Simulation summary

| formula | space group | case | method | remark | result | expt. |
|---|---|---|---|---|---|---|
| LaIrZn | P-6m2 | - | r2SCAN+SOC | - | formation energy per atom -0.59 eV/atom | - |
| ordered Sr0.75Ca0.25RhSn | I4mm | - | SevenNet-l3i5 (machine-learned potential) | - | B0 29 GPa | - |
| Hf2Ti2CN2 | Imm2 | - | r2SCAN+SOC | - | V/N 12.4 Å3/atom | - |
| L12 MnPt3 | - | - | HLE17 | - | net magnetic moment μ 1.24 μB/atom | saturation moment per atom 1.03 μB (Cu3Au type, 77 K) |
| CsLaTe2 | R3m | - | DFT (r2SCAN) | - | ⟨ε∞⟩ 5.394; isotropically averaged refractive index n(λ → ∞) 2.322; optical birefringence (extraordinary minus ordinary) -0.250 | - |
| InGa5N3As3 | P3m1 | - | DFT (PBEsol) | - | B0 91 GPa | - |
| SrRuO3 | I4/mcm | -1% uniaxial strain along [001] | MACE-MPA-0 (machine-learned potential) | - | V/N 12.5 Å3/atom | unstrained SrRuO3 (Pnma): volume 12.08 Å³/atom (diffraction) |
| Hf3Zn2Ga | P4/mmm | - | DFT (r2SCAN) | - | intrinsic resistivity at 300 K 33.2 micro-ohm cm | - |
| BaSi2 | C2/m | - | hybrid DFT (HSE06) | doubtful: it includes the strain energy of another functional's geometry | relative energy vs. the P-3m1 polymorph 73.89 meV atom⁻¹ | - |
| ScCuOTe | P4/nmm | - | DFT (LDA) | without LO-TO splitting | maximum zone-center phonon frequency (no LO-TO splitting) 534 cm-1 | - |
| MgP2O6 | P-31m | - | SevenNet-0 (machine-learned potential) | - | min. optical phonon freq. at Γ (imag. as negative) 279.4 cm-1 | - |
| MgLa2VO6 | R-3 | - | hybrid DFT (HSE06) | - | net magnetic moment μ 0.10 μB/atom | - |
| La2Rh | R-3m | -0.8% biaxial strain in the (0001) plane | DFT (r2SCAN) | - | lattice parameter a 4.213 Å; lattice constant c 18.84 Å; ρ 6.550 g cm⁻³; ⟨dNN⟩ 2.867 Å; shortest Rh–neighbor distance in the first coordination shell 2.867 Å; largest Rh–ligand distance in the first coordination shell 2.867 Å | - |
| YLaSi2 | Amm2 | - | HSE12 | without LO-TO splitting | maximum zone-center phonon frequency (no LO-TO splitting) 328 cm-1 | - |
| FrRbKNaOBr2 | Imm2 | - | DFT (PBEsol) | - | polycrystalline transverse sound velocity 1.285 km s⁻¹; Debye temperature derived from elastic moduli 135.1 K | - |
| TaCr2C2N | Amm2 | - | rMS-RPBEl | - | D(E) averaged from about 0.4 eV below to about 0.4 eV above EF 0.328 states/eV per atom | - |